Computed values

Q: What does GW (G0W0@r2SCAN) give for AlLaSe2 (Cm) (at 3 GPa) (remark: doubtful)?
A: The calculated energy band gap is 1.0 eV.

Q: What does SOGGA give for TaRuCoCu (Pmmm)?
A: The lowest ω_opt(Γ) (< 0 if imaginary) is 150.8 1/cm.

Task: estimate the HSE result for ramsdellite-type titanium(IV) oxide (+3% uniaxial strain along [010]).
Answer: lattice parameter along the a axis 9.379 Å, b lattice parameter 3.043 Å, c-axis lattice parameter 4.856 Å, mass density 3.828 g/cc, avg. NN distance rNN 1.886 Å and shortest center-to-vertex distance in the Ti coordination polyhedron 1.869 Å
Experiment gives TiO2 (Pnma) a = 9.459, b = 2.958, c = 4.902 Å (diffraction, on the paper's own axes). Experiment gives unstrained TiO2 (TiO2-R (ramsdellite), Pnma) a density of 3.87 g/cm³.

Task: estimate the PET-OMat-S+D3(BJ) (machine-learned potential) result for ZrTiSe2H2Br2 (R3m).
Answer: cell volume per atom 17 Å³ per atom

Task: estimate the EAM (force field) result for Co2Ni3Pd2 (Cm).
Answer: GH 53.74 GPa, Young's modulus (Voigt–Reuss–Hill average) 144.9 GPa, Poisson's ratio from the Hill-averaged bulk and shear moduli 0.348, polycrystalline longitudinal sound velocity 4.857 km/s, speed of sound (shear waves, polycrystal) 2.343 km/s and ΘD (elastic) 339.9 K

Q: What does SCAN give for GaHNaP (P63mc)?
A: The calculated energy band gap is 2.4 eV.

Task: estimate the mTASK result for C3F6 (P-1) (at 2 GPa).
Answer: calculated minimum direct band gap 6.439 eV

Task: estimate the AK13 result for C9H5N (P-1) (-1.5% biaxial strain in the (001) plane).
Answer: harmonic mean of the directional hole effective masses 8.258 m_0

Q: What does r²SCAN give for Mg2Cd5Se2Te5 (R3m)?
A: The lattice parameter along the a axis is 4.527 Å, the c-axis lattice parameter is 77.47 Å, the mass density is 5.095 g/cc and the avg. NN distance rNN is 2.743 Å.

Task: estimate the GLLB-SC result for zinc-blende BeSe (F-43m) (-2% biaxial strain in the (111) plane).
Answer: harmonic mean of the directional hole effective masses 0.382 m_0

Task: estimate the r²SCAN result for AgSc4Zr (P4/mmm).
Answer: N(E) within ~0.2 eV of EF 1.391 states/eV per atom

Q: What does r²SCAN give for Ba4Se3 (R-3m)?
A: The ΘD (elastic) is 149.9 K.